r²SCAN gives CuAg2SiSTe3 [Cm, no. 8] a mean atomic volume of 26.2 Å³ per atom.
DFT-LDA predicts that phi-AgIn2 [I4/mcm] (+1.5% uniaxial strain along [001]) has a mean atomic volume of 21.1 Å³ per atom. Experiment gives unstrained AgIn2 (I4/mcm) a volume of 22.17 Å³/atom (diffraction).
vdW-DF3-opt2 gives GeSi7 [R-3m, no. 166] a mean atomic volume of 22.2 Å³ per atom.
rSCAN gives Pb5Ba3O8 [I4mm, no. 107] a mean atomic volume of 20.0 Å³ per atom.
r2SCAN+rVV10 gives C4H20B4Cl2N2O6 [P-1, no. 2] a mean atomic volume of 9.2 Å³ per atom.
PBEsol+D3 gives Ga2Al2Se3S [P3m1] a mean atomic volume of 23.4 Å³ per atom.
BEEF-vdW gives MoP2 [Cmc2_1, no. 36] (at 9 GPa) a mean atomic volume of 14.1 Å³ per atom.
SevenNet-0 (machine-learned potential) predicts that PuCl3 [P6_3/m, no. 176] has a mean atomic volume of 25.5 Å³ per atom. Measurements on PuCl3 (P63/m) find a volume of 24.99 Å³/atom (diffraction).
r²SCAN predicts that NiAs-type TiTe (at 3 GPa) has a mean atomic volume of 20.7 Å³ per atom. Experiment gives TiTe (P63/mmc) at ambient pressure a volume of 20.34 Å³/atom (diffraction).
r²SCAN predicts that TaFeLaBaO6 [I-4, no. 82] has a mean atomic volume of 13.2 Å³ per atom.
r2SCAN+D3(BJ) predicts that SiBr4 [I-43m, no. 217] (at 0.5 GPa) has a mean atomic volume of 36.1 Å³ per atom. Experimentally, SiBr4 (P21/c) at ambient pressure has a volume of 33.91 Å³/atom (147 K, diffraction).
GGA-PBEsol gives V6TeSe [P3] (at 6 GPa) a mean atomic volume of 13.1 Å³ per atom.
PET-MAD-S 1.6 (machine-learned potential) predicts that In4AuIrCaSr [P1, no. 1] (under biaxial strain of +1% in the (001) plane) has a mean atomic volume of 24.0 Å³ per atom.
DFT-LDA predicts that ZrW2S5Te [P3m1, no. 156] has a mean atomic volume of 19.3 Å³ per atom.
vdW-DF2 gives ZrNAt [Pmmn, no. 59] a mean atomic volume of 27.8 Å³ per atom.
HSE gives Cd3HgSeTe3 [Cm, no. 8] a mean atomic volume of 33.8 Å³ per atom.
MACE-MPA-0 (machine-learned potential) predicts that Ru3Ge4 [C2/m, no. 12] has a mean atomic volume of 16.7 Å³ per atom.
r²SCAN gives Ba2Al2O5 [P4/mmm] a mean atomic volume of 13.3 Å³ per atom.
HSE gives ZnNaRb2F6 [Fm-3m, no. 225] a mean atomic volume of 15.5 Å³ per atom.
PET-OMAD-S (machine-learned potential) predicts that Ga2In2B2AsSb5 [Pmm2] (at 1.5 GPa) has a mean atomic volume of 24.6 Å³ per atom.
r²SCAN gives AgCu2 [I4/mmm, no. 139] a mean atomic volume of 13.5 Å³ per atom.
r²SCAN predicts that Ni3AuIn2 [P6/mmm] (-1.6% biaxial strain in the (0001) plane) has a mean atomic volume of 16.3 Å³ per atom.
DFT-LDA predicts that CuCo5Ag2 [Cmmm, no. 65] has a mean atomic volume of 11.7 Å³ per atom.
GGA-PBEsol gives NiCo2TiSi5 [P3m1, no. 156] (+0.8% strain applied along the [11-20] axis) a mean atomic volume of 13.1 Å³ per atom.
HSE predicts that NiFe3Mn4 [P-4m2, no. 115] (remark: doubtful) has a mean atomic volume of 14.2 Å³ per atom.
HSE gives Al5Cu6Ta [Cmmm, no. 65] (under biaxial strain of +1.6% in the (001) plane) a mean atomic volume of 13.8 Å³ per atom.
GGA-PBEsol predicts that VTiO4 [I-4m2, no. 119] (under biaxial strain of +1.5% in the (001) plane) has a mean atomic volume of 11.0 Å³ per atom.
HSE predicts that AlWMo4 [C2/m, no. 12] has a mean atomic volume of 15.3 Å³ per atom.
SevenNet-l3i5 (machine-learned potential) gives Pt2Ni9Ge [P4/mmm] a mean atomic volume of 11.8 Å³ per atom.
HSE predicts that CO2 [P6222] has a mean atomic volume of 7.9 Å³ per atom. When CO2 (Pa-3) is measured, the volume is 14.82 Å³/atom (150 K, diffraction).
r²SCAN predicts that Ga2Se3 [P61] (+0.5% biaxial strain in the (10-10) plane) has a mean atomic volume of 25.5 Å³ per atom. In experiments on unstrained Ga2Se3 (Cc), the volume is 24.56 Å³/atom (diffraction).
DFT-LDA predicts that Ga2HgZnBa [Imm2, no. 44] has a mean atomic volume of 21.7 Å³ per atom.